Calculated properties

orthorhombic dicalcium germanide by B3LYP -> computed band gap 1.35 eV
Au2 Nb1 in P6/mmm by BEEF-vdW -> volume per atom 17.9 Å^3/atom [measured: volume = 16.89 Å³/atom (diffraction)]
wurtzite cadmium sulphide by HSEsol -> highest phonon frequency as q → 0 including the nonanalytic term 306 1/cm [measured: zone-centre LO phonon = 306 cm⁻¹ (wurtzite, A1)]
rock salt calcium sulfide in Fm-3m, at the r²SCAN equilibrium geometry by r2SCAN with independent particles and HSE06's gap, at 589 nm -> RI 2.20, linear birefringence 0.000
nickel orthovanadate in Cmce by r2SCAN+D3 -> enthalpy of formation -1.97 eV/atom
aluminum tungstate in Pbcn by vdW-DF3-opt2 (remark: without LO-TO splitting) -> highest-frequency Γ mode without LO–TO splitting 1034 1/cm
YB4 in P4/mbm by LAK -> lattice parameter a 7.123 angstrom, cell length c 4.035 angstrom [measured: a = 7.09, c = 4.01 Å (tetragonal D1e)]
bixbyite-type thallic oxide, HSE06-optimized structure by PBEsol with ACBN0's U's -> computed band gap 1.04 eV [measured: band gap = 1.4 eV (degenerate n-type)]
orthorhombic sodium fluoroborate by RPBE -> lattice parameter a 7.164 angstrom, unit-cell parameter b 6.628 angstrom, cell length c 7.122 angstrom [measured: a = 6.842, b = 6.272, c = 6.795 Å (293 K, synchrotron powder XRD, on the paper's own axes)]
α-magnesium antimonide by PBE -> computed band gap 0.10 eV [measured: band gap = 0.82 eV (0 K)]
Ba1 Na1 O9 P3 in P212121 by r2SCAN -> enthalpy of formation -2.63 eV/atom
SrBi2O6 in P-31m by r2SCAN+D3 -> enthalpy of formation -1.53 eV/atom
barium chromate(V) in R-3m by HSEsol -> volume per atom 15.1 Å^3/atom [measured: volume = 15.68 Å³/atom (296 K, diffraction)]
rubidium iron molybdate in P-3m1 by LAK -> lattice parameter a 5.710 angstrom, cell length c 7.401 angstrom [measured: a = 5.69, c = 7.48 Å]
zirconium tin carbide MAX phase by vdW-DF2 -> volume per atom 19.3 Å^3/atom
hexagonal La2O2S in P-3m1 by r2SCANh -> lattice parameter a 4.054 angstrom, cell length c 6.958 angstrom [measured: a = 4.051, c = 6.943 Å (A-type rare earth oxide)]
B3 Ba6 S12 Sb1 in P21/c by vdW-DF2 -> volume per atom 27.9 Å^3/atom [measured: volume = 25.59 Å³/atom (293 K, diffraction)]
C15 CsBi2 by optB88-vdW -> v_L 2.39 km/s, transverse sound velocity 1.19 km/s, T_D 117 K [measured: Debye temperature = 123 K (single crystal, calorimetric, low-temperature specific heat)]
rock salt potassium bromide in Fm-3m by r2SCAN0 -> compression modulus 16 GPa [measured: bulk modulus = 15.2 GPa (NaCl type, mean cation polyhedral modulus, equals crystal's by symmetry)]
tiemannite (mercury selenide) by B3LYP -> volume per atom 31.3 Å^3/atom [measured: volume = 28.15 Å³/atom (diffraction)]
pyrite iron(II) disulfide by vdW-DF2 -> v_L 7.41 km/s, transverse sound velocity 4.72 km/s, T_D 626 K [measured: longitudinal speed of sound = 8000 m/s, or 8 km/s (pyrite, average for the mineral), transverse speed of sound = 5.05 km/s (pyrite, mean value for mineral), Debye temperature = 620 K (calorimetric, high-temperature value from specific heat)]
thallium selenoiodide in P4/mnc, geometry from r2SCAN plus rVV10 nonlocal correlation by r2SCAN+rVV10 with independent particles and HSE06's gap, where absorption reaches 1 per μm -> computed optical band gap energy 2.00 eV [measured: band gap = 1.86 eV]
Na1 O10 Te4 Y1 in P42/nbc by LAK -> enthalpy of formation -1.75 eV/atom
Ge1 K4 P4 S12 in C2/c by PBE+D3 -> volume per atom 25.0 Å^3/atom [measured: volume = 25.91 Å³/atom (293 K, diffraction)]
Ho1 Ir1 in Pm-3m by rVV10 -> enthalpy of formation -0.89 eV/atom [measured: formation enthalpy = -0.836 eV/atom (298 K, high temperature calorimetry)]
B2 nitinol by PBEsol -> lattice parameter a 2.970 angstrom [measured: a = 3.02 Å (CsCl type)]
L12 TaRh3 by MACE-MPA-0 (a learned potential that was trained on PBE), at its own relaxed structure and not DFT's -> volume per atom 14.9 Å^3/atom [measured: volume = 14.38 Å³/atom (diffraction)]
α-niobium dioxide by r2SCAN+D3 -> elastic modulus C33 400 GPa, elastic modulus C44 91.4 GPa, elastic modulus C66 53.1 GPa [measured: C33 = 388 GPa (single crystal, 293 K), C44 = 94 GPa (295 K, ultrasonic velocities), C66 = 57 GPa (low-temperature phase (distorted rutile), single crystal, low temperature)]
hexagonal close-packed rhenium by LDA -> compression modulus 408 GPa [measured: bulk modulus = 365 GPa (hcp)]
tungsten oxytetrafluoride in P-1 by optB86b-vdW -> computed band gap 4.37 eV
C15 HfV2 in Fd-3m by PBEsol -> enthalpy of formation 0.04 eV/atom
antifluorite rubidium sulfide by rVV10 -> computed E_g (direct) 2.01 eV